First-principles data

monoclinic HfO2 by DFT (PBEsol) → theoretical smallest direct gap 4.116 eV; vs measured: smallest direct gap 5.61 eV (monoclinic, powder, 300 K, diffuse reflectance)
trigonal PbCd5Se6 (P3m1), (0001) biaxial strain, ε = +2.4% by revPBE → theoretical smallest direct gap 1.074 eV